Calculated properties

MgPd₃P₂ (C2/m, No. 12) by HSE06 with spin-orbit coupling => narrowing of HSE06's band gap by spin-orbit coupling 0.00 eV
C2N2 (Pbca) by r2SCAN meta-GGA => bulk modulus 5 GPa; vs lab value: C2N2 (Pnnm): bulk modulus = 365 GPa (single crystal, single-crystal XRD on decompression)
CaSeO4 (I41/a) by AFQMC on cohesion (against r²SCAN) => correction by AFQMC to the cohesive energy -0.03 eV per atom
elemental phosphorus (P6₃/mmc, No. 194) by r2SCAN meta-GGA => energy of formation 0.0 eV/atom; vs lab value: P (red): formation enthalpy = -17.6 kJ/mol (298.15 K)